Calculated properties

Calculations on RuCu5O4 in C2/m, No. 12 with r²SCAN yield a V/N of 11.6 Å3/atom. Calculations on SeO (selenium monoxide) in C2, No. 5 with r2SCAN+rVV10 yield a V/N of 18.1 Å3/atom. Calculations on GaAuSiO5 in C2/m, No. 12 with r2SCAN+rVV10 yield a V/N of 11.2 Å3/atom. Calculations on FeCeC2 in Cc, No. 9 with r²SCAN yield a V/N of 13.0 Å3/atom. With r²SCAN, we obtain for Bi2O3 in Ama2 (no spin) a V/N of 20.1 Å3/atom. As measured, Bi2O3 (P-421c) has a volume of 16.88 Å³/atom (diffraction). With r²SCAN, we obtain for TaLaBa2O6 in C2/m, No. 12 a V/N of 16.2 Å3/atom. With r²SCAN, we obtain for Cu4O in C2/m, No. 12 a V/N of 12.2 Å3/atom. Calculations on IrOF4 in I4/m, No. 87 with r²SCAN yield a V/N of 13.4 Å3/atom. Calculations on W2Te3 in P21/m with r2SCAN+rVV10 yield a V/N of 25.3 Å3/atom. Calculations on Sn2YO3F in Imm2, No. 44 with r2SCAN+rVV10 yield a V/N of 15.5 Å3/atom. Calculations on BiCrVTi5 in P4/mmm, No. 123 with r²SCAN yield a V/N of 17.8 Å3/atom. Calculations on WBa2S5 in P2_12_12_1, No. 19 with r²SCAN yield a V/N of 26.3 Å3/atom. With HSEsol, we obtain for InHg6NaSi4O4F24 in C2, No. 5 a V/N of 11.9 Å3/atom. With r2SCAN+U+rVV10, we obtain for TiTaF7 in Imma a V/N of 16.0 Å3/atom. With r2SCAN+U+rVV10, we obtain for NiSbO5P in P2_1/c, No. 14 a V/N of 12.1 Å3/atom. With r2SCAN+rVV10, we obtain for ZnSe (zinc selenide) in P4/nmm, No. 129 (no spin) a V/N of 22.3 Å3/atom. In experiments on ZnSe (F-43m), the volume is 22.55 Å³/atom (diffraction). Calculations on ordered Mn2Ga0.5Al2.5 in C2/m, No. 12 with r²SCAN yield a V/N of 15.1 Å3/atom. Calculations on ordered Ba0.6Ca0.4O in P1, No. 1 with r²SCAN yield a V/N of 18.6 Å3/atom. With optB86b-vdW, we obtain for AsSeS in C2/m, No. 12 a V/N of 22.4 Å3/atom. With r2SCAN+U, we obtain for Mn3F8 in P-1 a V/N of 12.6 Å3/atom. Calculations on Ba4CuInBi4 in P-1 with r²SCAN yield a V/N of 38.5 Å3/atom. Calculations on NiV2H6 in Cm, No. 8 with r²SCAN yield a V/N of 6.4 Å3/atom. Calculations on MoScSbO6 in P-1, No. 2 with r2SCAN+rVV10 yield a V/N of 12.7 Å3/atom. Calculations on V3Si2O9H4 in P31m, No. 157 with r2SCAN+U yield a V/N of 10.3 Å3/atom. With r2SCAN+rVV10, we obtain for Cr2Bi3 in Immm a V/N of 25.1 Å3/atom. Calculations on FeTlO2 in R-3c, No. 167 with r2SCAN+U yield a V/N of 16.1 Å3/atom. Calculations on YCoHfN3 in Pmmn with r2SCANh yield a V/N of 11.6 Å3/atom. With r²SCAN, we obtain for Ru5B2 in C2/c a V/N of 11.5 Å3/atom. Calculations on Ni3NbP3 in Pnma, No. 62 with r2SCAN+rVV10 yield a V/N of 12.9 Å3/atom. Calculations on SiB2F10 in I-4m2, No. 119 with r²SCAN yield a V/N of 15.2 Å3/atom. With r2SCAN+rVV10, we obtain for Hf(CO3)2 (hafnium carbonate) in I-42d, No. 122 a V/N of 13.0 Å3/atom. Calculations on WMo2N6 in R32 with r²SCAN yield a V/N of 9.5 Å3/atom.